Simulation summary

With PBE, we obtain for EuBi2O4Br (No. 123) an E_form of -1.77 eV per atom.

Calculations on MgRuSi (P-62m) with r²SCAN yield a volume per atom of 14.5 A^3/atom.

Experimentally, KNO3 (Pnma) has a cohesive energy of 1804.1 kJ/mol (298 K). Experimentally, KNO3 (α, orthorhombic, G0_2, Pnma) has a density of 2.109 g/cm³. With r²SCAN+rVV10, we obtain for KNO3 (R3m) a mass density of 2.36 g cm⁻³, an E_compound − E_competing phases of 7 meV atom⁻¹ and an E_coh of 3.96 eV per atom.

With r²SCAN+U, we obtain for Fe3CrO6 (No. 9) an E_form of -1.81 eV per atom.

With r²SCAN, we obtain for La4AsTe3 (P63/mmc) a mass density of 6.33 g cm⁻³, an E_compound − E_competing phases of 21 meV atom⁻¹, an E_coh of 5.02 eV per atom and an electronic DOS g(EF) of 0.47 per eV per atom.

With HSE06, we obtain for BaCaTc2O6 (R32) a largest atom-resolved magnetic moment of 1.60 μB, a saturation magnetization of 0.00 T and a magnetic energy difference ΔE = E_other − EFM (lowest-energy other order) of -292 meV per magnetic atom.

With PBE, we obtain for NbCoAs (Pnma) (compare: mixture) a volume per atom (PBE) of 14.09 A^3/atom, a formation energy ΔEf at the Perdew–Burke–Ernzerhof level of -0.524 eV per atom and a maximum atomic magnetic moment (PBE) of 0.00 μB.

With r²SCAN, we obtain for Ba3Nb2O8 (C2) a mass density of 5.32 g cm⁻³, an E_compound − E_competing phases of 24 meV atom⁻¹ and an E_coh of 6.37 eV per atom.

Calculations on Cs2Hg5Cl12 (No. 12) with HSE06 yield a calculated smallest direct gap of 3.76 eV.

With HSE06, we obtain for MgBe2BP2O8(PO4) (I-4) an E_form of -2.54 eV per atom.

With r²SCAN+U, we obtain for Ca2LaMn2O7 (No. 107) (remark: the magnetic order is undecided) a largest atom-resolved magnetic moment of 3.04 μB, a saturation magnetization of 0.57 T, an absolute spin polarisation at the Fermi level of 100 % and a magnetic energy difference ΔE = E_other − EFM (lowest-energy other order) of 3 meV per magnetic atom.

With HSE06, we obtain for BaZnAsH (No. 129) a calculated smallest direct gap of 0.94 eV.

Calculations on AcPt3B (No. 99) with PBE yield an E_form of -0.82 eV per atom.

Calculations on Na4Fe2O5 (No. 2) with r²SCAN yield a largest atom-resolved magnetic moment of 3.46 μB, a saturation magnetization of 0.00 T and a magnetic energy difference ΔE = E_other − EFM (lowest-energy other order) of -194 meV per magnetic atom.

When KCuThS3 (Cmcm) is measured, the optical gap is 2.95 eV (at an unstated temperature, by optical spectroscopy). Calculations on KCuThS3 (Cmcm) with HSE06 yield a calculated smallest direct gap of 3.02 eV.

Calculations on Ba2SnTcO6 (P4/mmm) with r²SCAN yield a mass density of 7.15 g cm⁻³, an E_compound − E_competing phases of 16 meV atom⁻¹ and an E_coh of 5.49 eV per atom.